Simulation summary

| Formula | Space group | System | Theory | Remark | Largest single-site spin moment (m_max) [Bohr magnetons] | experimental value |
|---|---|---|---|---|---|---|
| CdCl2-type nickelous chloride | - | two-dimensional crystal, 4-layer | LDA | - | 1.416 | - |
| MnBr₂ (manganous bromide) | C2/m | - | LDA | - | 4.541 | MnBr2 (CdI2 type, P-3m1): ordered moment = 5 μB (for Mn) |
| Al₆As₅P | P3m1 | neutral Al-site vacancy (site 6 of 6), 48-atom supercell | PW91 | - | 0.519 | - |
| CuSeO4 | Cmcm | - | HSE06+D3(BJ) | - | 0.806 | CuSeO4 (Pnma): ordered moment = 0.9 μB (for Cu, give or take 0.1, at 7.2 K, by neutron diffraction, on a powder) |
| MoO₆W | P4mm | neutral Mo-site vacancy, 32-atom supercell | optB88-vdW | - | 2.085 | - |
| Zr3Si3N8 | R3 | neutral N interstitial, 28-atom cell | mBJ | - | 0.161 | - |
| B₇N₈Sc | Cm | neutral N-site vacancy (site 4 of 8), 48-atom supercell | PBE | - | 0.463 | - |
| AlH3 | Fd-3m | neutral H vacancy, 64-atom cell | PBEsol | - | 0.060 | - |
| FeOCl (iron(III) oxychloride) | Pmmn | - | LDA+U | - | 4.086 | - |
| Nb₂O₈SrZr | C2 | neutral interstitial Zr, 24-atom supercell | PBE | doubtful | 0.459 | - |
| MgS₃Zn₂ | P3m1 | neutral Zn-site vacancy (site 2 of 2), 24-atom supercell | r2SCAN+D3(BJ) | - | 0.262 | - |
| NiTiO₃ (nickel titanium trioxide) | R3c | - | PBE | not the ground state; doubtful | 1.516 | NiTiO3 (R-3): ordered moment = 2.25 μB (powder, for Ni, neutron diffraction) |
| hexagonal Gd2O3 | P-3m1 | (0001) surface, 5.8 Å film | LDA | - | 6.775 | - |
| MgO (magnesium monoxide) | - | (001)-oriented film, around 8 angstroms thick, outermost magnesium swapped out for nickel | r2SCAN+rVV10 | - | 1.685 | - |
| spinel MnO₄Rh₂ | - | - | PBEsol | - | 4.161 | - |
| BaSrRu2O6 | Imm2 | N substituting for O (site 2 of 3), 16.7% N | PBE | doubtful | 0.072 | - |
| ilmenite-type MnNiO₃ | - | (0001) slab, slab thickness = 9.1 Å | PBE | not the ground state; doubtful | 2.495 | - |
| BaO₆SbSrV | F4̄3m | - | PBE | - | 1.787 | - |
| Ge₃N₈Si₃ | R3 | Sb substitutional on Ge, sublattice concentration 1/6 | mBJ | - | 0.213 | - |
| triclinic Al₁₁Mn₄ | - | - | r2SCAN | doubtful: the moment doesn't fit the electron count, so bands are partly filled on this k-mesh | 2.668 | - |
| GeN₄Si₂ | Cc | B substitutional on Si (site 2 of 2), sublattice concentration 1/8 | TASK | - | 0.061 | - |
| LiCr3O8 | Pnnm | - | optB88-vdW+U | not the ground state | 2.815 | - |
| MoSe2 | - | P substituting for Se in a sheet, 4.17% P | PBEsol | - | 0.110 | - |
| Al₄AsGa₄P₇ | P3m1 | neutral Al-site vacancy (site 2 of 4), 48-atom supercell | PBEsol+D3(BJ) | - | 0.493 | - |
| MnO₂ (manganese(IV) oxide) | P4₂nm | - | PBE | - | 2.510 | MnO2 (P42/mnm): ordered moment = 2.34 μB (for Mn) |
| Br₆Mg₂V | P3̄1m | - | r2SCAN | - | 2.647 | - |
| Ba2ZrSnO6 | P4/mmm | neutral Ba vacancy, 30-atom cell | r2SCAN+D3(BJ) | - | 0.158 | - |
| Li₂O₃V | Cc | (010) slab, slab thickness = 4.2 Å | PBE+U | - | 0.968 | - |
| CrF₃ (chromic fluoride) | R3̄c | - | optB88-vdW | - | 2.735 | ordered moment = 3 μB (for Cr, 4.2 K) |
| TiBr₃ (titanium(III) bromide) | - | two-dimensional crystal | r2SCAN | - | 0.837 | - |
| SbSe₄V | - | two-dimensional crystal | HSE06 | - | 1.696 | - |
| CuAu-ordered AlAs₂In | - | neutral interstitial As, 32-atom supercell | RPBE | - | 0.237 | - |